{"compound": "tetragonal NaBO2", "space_group": "I-42d, no. 122", "method": "HSE06", "computed direct gap E_g^dir [eV]": 8.43}
{"compound": "monoclinic FeCoBaNaO4", "space_group": "Pc, no. 7", "method": "r2SCAN", "atomic volume [Å³ per atom]": 15.1}
{"compound": "orthorhombic ReLaRa2O6", "space_group": "Ima2, no. 46", "method": "HSE06", "atomic volume [Å³ per atom]": 17.3}
{"compound": "Cs2MnF5", "space_group": "Cmc21", "system": "bands: r2scan", "method": "constrained RPA (on r²SCAN's bands without spin)", "on-site Coulomb repulsion U in the frontier d bands from constrained RPA [eV]": 6.5, "J_H (cRPA, frontier d bands) [eV]": 0.46, "cRPA U/W ratio of the frontier d bands": 2.83, "energy cost of moving an electron between two ions divided by the hopping broadening of its orbitals": 15.08}
{"compound": "monoclinic Ni3SrO6", "space_group": "C2/m, no. 12", "method": "r2SCAN", "largest atomic magnetic moment [Bohr magnetons]": 1.60, "magnetization [T]": 0.00, "E(lowest non-FM order) − E(FM) [meV per magnetic atom]": -8}
{"compound": "hexagonal Li8B7", "space_group": "P-6m2, no. 187", "method": "PBE", "ρ [g/cm^3]": 1.43, "formation energy with respect to competing phases [meV per atom]": -35, "cohesive energy [eV per atom]": 3.97, "DOS(E_F) [per eV per atom]": 0.09}
{"compound": "hexagonal ScLiAsH", "space_group": "P-6m2, no. 187", "method": "PBE", "formation energy with respect to competing phases [meV per atom]": 131}
{"compound": "orthorhombic Co4Mn3SiC", "space_group": "Pmmm, no. 47", "method": "r2SCAN", "largest atomic magnetic moment [Bohr magnetons]": 3.02, "magnetization [T]": 1.56, "abs(P(E_F)) [%]": 48, "E(lowest non-FM order) − E(FM) [meV per magnetic atom]": 79}
{"compound": "Eu-124 (Cu4EuBa2O8)", "method": "r2SCAN", "largest atomic magnetic moment [Bohr magnetons]": 6.04, "magnetization [T]": 0.00, "abs(P(E_F)) [%]": 0.0, "E(lowest non-FM order) − E(FM) [meV per magnetic atom]": -84}
{"compound": "orthorhombic ThAuCsTe3", "space_group": "Cmcm, no. 63", "method": "HSE06", "computed bandgap [eV]": 1.56}
{"compound": "calcite-type GaBO3", "space_group": "R-3c", "method": "r2SCAN", "ρ [g/cm^3]": 4.98, "formation energy with respect to competing phases [meV per atom]": -28, "cohesive energy [eV per atom]": 5.85}
{"compound": "tetragonal SrRbSb", "space_group": "P4/nmm, no. 129", "method": "PBE", "ρ [g/cm^3]": 3.50, "formation energy with respect to competing phases [meV per atom]": -42, "cohesive energy [eV per atom]": 2.47}
{"compound": "orthorhombic Mo4BP3", "space_group": "Cmcm, no. 63", "method": "r2SCAN", "magnetization M [μB per atom]": 0.00}
{"compound": "hexagonal SnCuLa", "space_group": "P6_3/mmc, no. 194", "method": "r2SCAN", "formation energy [eV per atom]": -0.67}
{"compound": "orthorhombic Al4RhNi", "space_group": "Pmn2_1, no. 31", "method": "r2SCAN", "magnetization M [μB per atom]": 0.00}
{"compound": "cubic ReMo", "space_group": "Pm-3m, no. 221", "method": "PBE", "G [GPa]": 125, "elastic modulus (E) [GPa]": 330}
{"compound": "orthorhombic CrAlMgO4", "space_group": "Imma, no. 74", "method": "r²SCAN+U", "atomic volume [Å³ per atom]": 9.9}
{"compound": "rhombohedral MnNaRb3Cl6", "space_group": "R-3m, no. 166", "method": "r²SCAN+U+rVV10", "remark": "the magnetic order is undecided", "largest atomic magnetic moment [Bohr magnetons]": 4.51, "magnetization [T]": 0.00, "E(lowest non-FM order) − E(FM) [meV per magnetic atom]": 0.0}
{"compound": "rhombohedral NbTaAg2O6", "space_group": "R3, no. 146", "method": "r²SCANh", "computed direct gap E_g^dir [eV]": 3.28, "ρ [g/cm^3]": 8.02, "formation energy with respect to competing phases [meV per atom]": 8}
{"compound": "cubic SnCdMg", "space_group": "F-43m, no. 216", "method": "r2SCAN", "atomic volume [Å³ per atom]": 26.1}
{"compound": "InTaS3I", "space_group": "Pmmn", "method": "r²SCAN+rVV10", "remark": "the magnetic order is undecided", "magnetization M [μB per atom]": 0.00}
{"compound": "Zr4MoSi3", "space_group": "I4/mcm", "method": "r2SCAN", "atomic volume [Å³ per atom]": 17.8}
{"compound": "tetragonal MnCaSi", "space_group": "P4/nmm, no. 129", "method": "r²SCAN+rVV10", "largest atomic magnetic moment [Bohr magnetons]": 3.73, "magnetization [T]": 0.00, "E(lowest non-FM order) − E(FM) [meV per magnetic atom]": -299.3, "expt.": "ordered moment 3.27 μB (powder, for Mn, neutron diffraction)"}
{"compound": "monoclinic EuI2", "space_group": "P2_1/c, no. 14", "method": "PBE", "ρ [g/cm^3]": 5.24, "formation energy with respect to competing phases [meV per atom]": 32, "cohesive energy [eV per atom]": 3.13, "expt.": "density 5.5 g/cm³ (monoclinic, 298 K)"}
{"compound": "rhombohedral PbRaF6", "space_group": "R-3m, no. 166", "method": "r2SCAN", "atomic volume [Å³ per atom]": 16.7}
{"compound": "hexagonal Co2TiSi3", "space_group": "P6/mmm, no. 191", "method": "r2SCAN", "magnetization M [μB per atom]": 0.00}
{"compound": "tetragonal ThBi3O4F5", "space_group": "P4, no. 75", "method": "r2SCAN", "magnetization M [μB per atom]": 0.00}
{"compound": "rhombohedral TiCr3Na3O8", "space_group": "R-3m, no. 166", "method": "r²SCAN+U", "ρ [g/cm^3]": 4.06, "formation energy with respect to competing phases [meV per atom]": 11}
{"compound": "Ti3CuP2", "space_group": "Pmc21", "method": "r2SCAN", "remark": "the magnetic order is undecided", "magnetization M [μB per atom]": 0.00}
{"compound": "orthorhombic Co2Sr2O5", "space_group": "Pmc2_1, no. 26", "method": "HSE06", "computed direct gap E_g^dir [eV]": 2.69, "ρ [g/cm^3]": 5.18}
{"compound": "Mn2O3", "space_group": "C2/c", "method": "r²SCAN+U+rVV10", "largest atomic magnetic moment [Bohr magnetons]": 3.34, "E(lowest non-FM order) − E(FM) [meV per magnetic atom]": -31.7, "expt.": "Mn2O3 (Pbca): ordered moment 4.2 μB (for Mn, 2 K, neutron powder diffraction)"}
{"compound": "rhombohedral LuCe", "space_group": "R-3m, no. 166", "method": "r2SCAN", "atomic volume [Å³ per atom]": 28.4}